Calculated properties

compound & space group & system & functional & remark & result & expt. \\
\hline
BrI2Lu & P21/m & -1.5% biaxial strain in the (010) plane & HSE06+D3(BJ) & - & calculated smallest direct gap 3.275 eV; energy relative to the unstrained cell 1.421 meV/atom; mean in-plane stress, positive in tension -0.460 GPa & - \\
SiTaZr & Fmmm & - & r²SCAN & - & resistivity at 300 K 26.9 μΩ cm & - \\
AgLaZn2 & F-43m & on the lattice of ScAgZn2 & PBEsol+SOC & - & density of states within about 0.2 eV of the Fermi level 0.280 states/eV per atom; mean Fermi velocity 5.370 10⁵ m/s & - \\
Al2GaN4Sc & Cmmm & +0.75% uniaxial strain along [100] & GGA-PBEsol & - & volume 9.4 Å³ per atom & - \\
Cs2ZrBr5Cl & Cm & - & WC & doubtful & hole mass (harmonic mean over directions) 1.442 m_e & - \\
GePdTi & F-43m & -1.5% biaxial strain in the (110) plane & PET-OMat-S (machine-learned potential) & - & volume 17.3 Å³ per atom & unstrained GePdTi (P-62m): volume 15.52 Å³/atom (293 K, diffraction) \\
Ga3VZn3 & R-3m & - & HSE06 & - & density of states within about 0.2 eV of the Fermi level 0.223 states/eV per atom & - \\
D022 Al3Nb & - & -0.8% biaxial strain in the (110) plane & r²SCAN & - & density of states within about 0.2 eV of the Fermi level 0.144 states/eV per atom; energy relative to the unstrained cell 2.236 meV/atom; mean in-plane stress, positive in tension -2.910 GPa & - \\
Br6CsPb2Rb & Pmn21 & - & optB86b-vdW & - & mean electron mass 0.65 electron masses & - \\
AgMgO2 & Cmmm & - & MACE-MPA-0 (machine-learned potential) & - & bulk modulus 138 GPa & - \\
MoNbS6V & Cm & +1% biaxial strain in the (001) plane & MGGAC & - & density of states within about 0.2 eV of the Fermi level 0.390 states/eV per atom & - \\
Cu3Ge & Pm-3m & - & HSE06 & - & energy of formation 0.00 eV per atom & - \\